ScGaAlN3 [Imm2], (010) surface plane, 4.4 Å film
functional: PBE
EA: 2.58 eV

CoNi3GeSi3 [Pm], neutral Ge-on-Ni antisite (next to 2 Co, 2 Ge, 2 Ni and 4 Si), 32-atom cell, from the pure elements
functional: PET-OMat-S (machine-learned potential)
formation enthalpy: 2.49 eV

LuRu2Si2 [I4/mmm]
functional: PBE
unit-cell parameter a: 4.157 Å
c: 9.479 Å
ρ_calc: 8.785 g/cm^3
avg. NN distance rNN: 2.527 Å
shortest interatomic distance: 2.370 Å
measured: a = 4.136, c = 9.417 Å

Na3TlTe3 [Pm-3m]
functional: PBEsol
enthalpy of formation: -0.51 eV/atom

WMo [Imma], (001) surface plane, 4.4 Å film
functional: PBEsol
work function: 4.57 eV

SnGe9 [R3m], neutral Ge monovacancy (site 7 of 9), 30-atom cell, Sn-rich
functional: PBE
remark: doubtful: it includes the strain energy of another functional's geometry
formation enthalpy: 1.76 eV

LuReNiAl [F-43m]
functional: PBE
enthalpy of formation: -0.02 eV/atom

NaLaO2 (sodium lanthanum oxide) [I4_1/amd], (110) surface plane, 8.5 Å film
functional: PBE+rVV10L
E_vac − E_VBM: 3.43 eV